DFT results

Measurements on ZrSiO4 (I41/amd) find a highest zone-centre phonon of 1008 cm⁻¹ (zircon, tetragonal, Raman spectroscopy).
Q: What does PBEsol give for zircon-type ZrSiO4 (remark: without LO-TO splitting)?
A: The highest zone-center phonon is 999 cm⁻¹.

When unstrained CaO (Fm-3m) is measured, the highest zone-centre phonon is 295 cm⁻¹ (infrared dielectric response).
Q: What does PBEsol give for CaO (-1.5% strain applied along the [001] axis) (remark: without LO-TO splitting)?
A: The highest zone-center phonon is 313 cm⁻¹.